Simulation summary

When Sc2Se2Te in Immm is calculated with PET-OMAD-S (machine-learned potential), the volume is 25.7 Å³/atom. When Sn2PtS4Se2 in C2/m (-0.5% biaxial strain in the (100) plane) is calculated with rVV10 (remark: without LO-TO splitting), the highest zone-center phonon is 297 cm-1. When CaPtAsN in P4/nmm is calculated with HSE06, the lowest optical phonon at the zone centre (negative if imaginary) is -60.70 cm⁻¹. As measured, unstrained SrAl2O4 (P21) has a volume of 13.71 Å³/atom (diffraction). We ran rigid-ion Morse (force field) on strontium aluminate in C2 (-0.75% biaxial strain in the (010) plane) and found that its volume is 13.2 Å³/atom. In experiments on SnO2 (P42/mnm), the band gap is 3.6 eV (n-type). We ran AM05 on cassiterite (tin dioxide) (at 4.5 GPa) and found that its calculated band gap is 1.17 eV. When Co2Al5 in C2/m is calculated with HSE06, the density of states within about 0.2 eV of the Fermi level is 0.243 states/eV per atom. When RuAl2 in Fddd (at 2 GPa) is calculated with PBEsol, the bulk modulus is 189 GPa. We ran PBEsol on LaGaTe2 in Pmc21 and found that its transverse speed of sound in a polycrystal is 2.248 km/s and its elastic Debye temperature is 243.8 K.